Simulation summary

DFT (PBE) gives half-Heusler TiNiSb a V/N of 17.6 Å³/atom. In the lab, it shows a volume of 16.92 Å³/atom (diffraction).